At the DD-PBE0 level, CdF3Na (No. 161) (under uniaxial strain of +2% in the [11-20] direction, other dimensions fixed) shows a computed direct band gap of 8.294 eV and a 50th-percentile optical transition energy of 17.96 eV.

At the HSE12 level, I3SbZn3 (No. 6) shows a computed direct band gap of 2.117 eV.

At the DFT (r2SCAN) level, Ca2MoN4Sr (No. 31) shows a computed direct band gap of 3.028 eV.

According to hybrid DFT (HSE06), stannous oxide (SnO) (No. 87) ((100)-plane biaxial strain: -1.2%) has a computed direct band gap of 1.657 eV. In experiments on unstrained SnO (P4/nmm), the smallest direct gap is 2.27 eV.

At the DD-r2SCANH level, dicopper oxide (Cu2O) (No. 227) shows a computed direct band gap of 4.056 eV. In the lab, Cu2O (cuprite, Pn-3m) shows a band gap of 2.1 eV.

At the mBJ level, BaHNSr (No. 8) ((010)-plane biaxial strain: +2%) shows a computed direct band gap of 2.778 eV.

At the hybrid DFT (HSE06) level, Ba2GaNbO6 (No. 225) shows a computed direct band gap of 4.960 eV.

According to hybrid DFT (HSE06), Li2HSbS4 (P1) has a computed direct band gap of 3.151 eV.

At the hybrid DFT (HSE06) level, LuNbS4 (No. 15) shows a computed direct band gap of 1.147 eV.

According to hybrid DFT (HSE06), BaSr3O4 (Pm-3m) has a computed direct band gap of 3.915 eV and a m_h* (harmonic average over directions) of 0.844 m₀.

According to sX-LDA, AgAuBa4O6 (No. 63) (at a pressure of 20 GPa) has a computed direct band gap of 2.765 eV.

At the N12 level, Br6C6 (No. 14) ((100)-plane biaxial strain: +1.5%) shows a computed direct band gap of 2.551 eV.

At the DD-RSH-CAM level, cristobalite-type germanium oxide (No. 92) shows a computed direct band gap of 8.270 eV. In experiments on GeO2 (rutile, P42/mnm), the band gap is 4.68 eV (10 K, optical absorption).

According to HSE12, As3N5 (No. 15) (at a pressure of 20 GPa) has a computed direct band gap of 3.235 eV.

At the DD-PBE0 level, AlAsB2N2 (No. 42) shows a computed direct band gap of 1.761 eV.

According to hybrid DFT (HSE06), O2S3Sr2Y2 (No. 12) (cell parameters taken from Sr2Bi2O2S3) has a computed direct band gap of 3.481 eV.

According to hybrid DFT (HSE06), CaO6SeSn (No. 149) has a computed direct band gap of 4.521 eV and a m_h* (harmonic average over directions) of 4.343 m₀.

At the revM06 level, In2Ge2O7 (Fd-3m) (+2.4% uniaxial strain along [110]) shows a computed direct band gap of 5.197 eV. As measured, unstrained In2Ge2O7 (C2/m) has a band gap of 4.43 eV.

According to HSE06+D3(BJ), C6H9N3S2 (No. 4) ((001)-plane biaxial strain: +1.2%) has a computed direct band gap of 2.910 eV and a m_h* (harmonic average over directions) of 3.103 m₀.

According to revPBE0, Ag4AuCuNb2Te8 (No. 119) has a computed direct band gap of 2.504 eV.

At the GW (G₀W₀@PBE) level, wurtzite ZnTe (P63mc) shows a computed direct band gap of 2.276 eV. When ZnTe (P63mc) is measured, the band gap is 2.3 eV (nanostructure, micro-photoluminescence of single nanowires at room temperature).

At the r2SCAN+D3(BJ) level, C3H3N7S3 (No. 2) shows a computed direct band gap of 1.013 eV.

According to DFT-PBEsol, GeMg2O6Si (No. 9) ([001] axis strained uniaxially by -1.2%) has a computed direct band gap of 3.456 eV.

At the hybrid DFT (HSE06) level, 36H-SiC (P3m1) (-0.5% biaxial strain in the (0001) plane) shows a computed direct band gap of 3.942 eV. In the lab, unstrained SiC (3C, F-43m) shows a smallest direct gap of 6.0 eV (298 K).